{"compound": "nickel trialuminide", "space_group": "P6₃/mmc", "method": "rSCAN", "volume per atom [Å³/atom]": 14}
{"compound": "In₄BAs₃Sb₂", "space_group": "Cm", "method": "DFT-PBEsol", "volume per atom [Å³/atom]": 27}
{"compound": "ordered Hf₀.₂Ti₀.₈C", "space_group": "R3̄m", "system": "+3% uniaxial strain along [11-20]", "method": "PET-OMat-S (machine-learned potential)", "volume per atom [Å³/atom]": 11}
{"compound": "Cd₂HgS₂Se", "space_group": "P3m1", "method": "MACE-MPA-0 (machine-learned potential)", "volume per atom [Å³/atom]": 28}
{"compound": "SnInTa₆", "space_group": "Pm3̄", "method": "DFT-PBEsol", "volume per atom [Å³/atom]": 18}
{"compound": "tin dioxide", "space_group": "I4̄2d", "method": "DFT-HSE06", "volume per atom [Å³/atom]": 23, "expt.": "SnO2 (P42/mnm): volume = 11.92 Å³/atom (diffraction)"}
{"compound": "Sn3PtS8", "space_group": "P-3m1", "method": "rev-vdW-DF2", "volume per atom [Å³/atom]": 22}
{"compound": "Ni₂Pt₅Co₂Ru", "space_group": "P2/m", "method": "SevenNet-0 (machine-learned potential)", "volume per atom [Å³/atom]": 14}
{"compound": "Pb₃Mn₃Se₅Te", "space_group": "P3m1", "method": "SevenNet-l3i5 (machine-learned potential)", "volume per atom [Å³/atom]": 26}
{"compound": "CoMn₄Ta₅", "space_group": "P4/mmm", "system": "at 16 GPa", "method": "DFT-r2SCAN", "volume per atom [Å³/atom]": 13}
{"compound": "HgSn₂C₃N₆", "space_group": "C2/m", "method": "DFT-r2SCAN", "volume per atom [Å³/atom]": 17}
{"compound": "ordered SnS₀.₂Te₀.₈", "space_group": "R3̄m", "system": "+1% biaxial strain in the (10-10) plane", "method": "DFT-PBEsol", "volume per atom [Å³/atom]": 30}